DFT results

intermetallic Sc8Hf2Zr (P-1), (001) surface plane, 13.7 Å thick layer by DFT-PBEsol -> surface energy σ 1.45 J/m^2
PoHgSe2 (C2/m) by r2SCAN+D3(BJ) -> reciprocal of the direction-averaged inverse hole effective mass 0.549 m_e
intermetallic Mg3HfZr2Ni3 (Amm2) by DFT (r2SCAN) -> mean density of states in a window of roughly ±0.4 eV centred on EF 0.794 states/eV per atom, mixing energy relative to MgZrNi and MgHfNi in the P-62m structure 0.075 meV atom⁻¹
Pb2SeTe (Pmn21) by MS2 -> calculated minimum vertical band gap 0.647 eV; vs experiment: PbSe0.5Te0.5 (alloy, Fm-3m): band gap = 0.3 eV (300 K, optical gap)
cesium barium cadmium selenide (Cs2BaCd2Se4) (C2/m) by hybrid DFT (HSE06) -> heat of formation -1.33 eV per atom
Te2SeO7 (Pmn21), free-standing 2D crystal, thickness of 2 layers by HSE06+D3(BJ) -> ionization potential 9.07 eV
MoSSe, P-for-S substitution in a sheet, 1/12 substitution by r2SCAN+D3(BJ)-ATM (remark: doubtful) -> CBM depth below vacuum 5.70 eV
intermetallic V4MoPt5 (P4/mmm), Au-for-Pt substitution (site 2 of 3), dopant: Au, 20% by DFT-PBEsol -> mean density of states in a window of roughly ±0.4 eV centred on EF 0.857 states/eV per atom